Compound	Space group	Case	measured	Method	Result
CuAlSiSe<sub>4</sub>	Ama2, no. 40	-	-	PET-OMAD-S (machine-learned potential)	Voigt–Reuss–Hill shear modulus 16.89 GPa; Young's modulus (Voigt–Reuss–Hill average) 44.39 GPa; maximum zone-centre vibrational frequency of the computational cell 436.1 cm-1; configurational energy (I-4 ordering taken as zero) 137.0 meV/atom
sodium telluride	Fm-3m, no. 225	-	-	GGA-PBE	harmonic mean of the directional hole effective masses 0.646 mₑ
Al<sub>2</sub>AsSb	P-4m2, no. 115	(001) plane strained biaxially by -2%	-	MACE-MPA-0 (machine-learned potential)	frequency of the lowest Γ-point optical mode (negative values denote imaginary frequencies) 81.43 cm-1
Au	Fm-3m	-	shear modulus 27 GPa, Young's modulus 78 GPa (fcc), C11 186 GPa (single crystal, 298 K, adiabatic), C12 162.98 GPa (single crystal, 296.5 K)	revTPSS	density of states within about 0.2 eV of the Fermi energy 0.279 states/eV per atom; average Fermi velocity 13.59 10⁵ m/s; Voigt–Reuss–Hill shear modulus 29.92 GPa; Young's modulus (Voigt–Reuss–Hill average) 84.95 GPa; elastic stiffness coefficient c<sub>11</sub> 197.8 GPa; elastic stiffness coefficient c<sub>12</sub> 165.6 GPa